Calculated properties

GaNiAgSc (space group No. 164)
functional: HSE
remark: doubtful: it includes the strain energy of another functional's geometry
ΔE (vs. P63mc phase): 4.03 meV atom⁻¹

MgLa3O (space group Pm-3m)
functional: MACE-MPA-0 (machine-learned potential)
wavenumber of the lowest-lying optical phonon at the Brillouin zone centre (negative if imaginary): 47.58 cm^-1

RuCo3Al4 (space group P4/mmm)
functional: MACE-MPA-0 (machine-learned potential)
heat of formation: -0.6 eV/atom

lanthanum tantalate (LaTaO$_4$) (space group No. 36), -1.5% uniaxial strain along [100]
functional: r²SCAN
remark: doubtful
conduction-band effective mass: 1.24 mₑ

BaMgIn3 (space group I-4m2), at 3 GPa
functional: HSE
calculated VBM–CBM gap: 0.0 eV

ordered ZrFe$_4$Si$_{0.5}$Ge$_{1.5}$ (space group No. 38), no spin
functional: HSE
D(E) averaged from about 0.4 eV below to about 0.4 eV above E$_F$: 0.525 states/eV per atom
energy relative to the ferromagnetically initialized state: 1503 meV per Fe atom

scheelite-type potassium pertechnetate
functional: GGA-PBEsol
calculated min. direct gap: 3.434 eV

bismuth tungstate (Bi$_2$WO$_6$) (space group No. 12)
functional: PET-OMat-S (machine-learned potential)
volume per atom: 14 Å³ per atom
lab value: volume = 14.40 Å³/atom (diffraction)

Cd$_7$S$_2$Se$_2$Te$_3$ (space group No. 166)
functional: r²SCAN
D(E) averaged from about 0.4 eV below to about 0.4 eV above E$_F$: 0.201 states/eV per atom

ZrHfN2 (space group P3m1)
functional: r²SCAN
D(E) averaged from about 0.4 eV below to about 0.4 eV above E$_F$: 0.291 states/eV per atom

AlCr$_2$LuO$_6$ (space group No. 146)
functional: GGA-PBEsol
remark: without LO-TO splitting
ω$_{max}$(Γ): 643 cm^-1

InCuGd (space group No. 189)
functional: rMS-RPBEl
calculated VBM–CBM gap: 0.0 eV